DFT results

* Ga3SbNAs3 in #25: DFT-r2SCAN lowest zone-centre optic mode frequency (negative when imaginary) -40.28 cm^-1
* SrNiAuGa in #160: MACE-MPA-0 (machine-learned potential) isotropic shear modulus μ (Hill approximation) 22.33 GPa, VRH Young's modulus 58.52 GPa, elastic constant C11 97.76 GPa, elastic constant C12 46.14 GPa, elastic constant C13 25.83 GPa, elastic constant C33 78.81 GPa
* PbSn3Te4 in Cmmm: DFT (LDA) (remark: doubtful: it includes the strain energy of another functional's geometry) E_form -0.3 eV per atom
* H4ZnO2Br2 in C2/m: HISS calculated minimum direct band gap 5.319 eV
* Sn5SSe3Te in R3m, -1.5% uniaxial strain along [0001]: DFT-PBEsol (remark: without LO-TO splitting) ω_max(Γ) 200 cm^-1
* Ca4PNBr2 in #10: DFT-PBEsol (remark: doubtful) orientationally averaged electronic relative permittivity εr,∞ 5.649, polarization-averaged long-wavelength refractive index 2.377
* CdHgZn2Se4 in #111, on the lattice of CdHgZn2S4: DFT-HSE06 calculated energy band gap 1.7 eV
* Mg7In in #187: DFT-PBEsol N(E) within ~0.2 eV of EF 0.412 states/eV per atom
* AgTlSe2 in R-3m, -1.2% biaxial strain in the (11-20) plane: PET-MAD-S 1.6 (machine-learned potential) atomic volume 23 Å^3/atom; vs observed: unstrained AgTlSe2 (P-31m): volume = 28.01 Å³/atom (diffraction)
* ScZn3GaSe6 in #160: MACE-MPA-0 (machine-learned potential) lowest zone-centre optic mode frequency (negative when imaginary) 15.50 cm^-1
* CuAgB2S4 in #82, -1.2% biaxial strain in the (100) plane: DFT-PBEsol strain energy per atom 1.950 meV/atom, mean in-plane stress (negative in compression) -1.774 GPa
* diamond cubic tin: DFT-r2SCAN N(E) within ~0.4 eV of EF 0.054 states/eV per atom, highest Γ-point phonon frequency of the simulation cell 188.5 cm^-1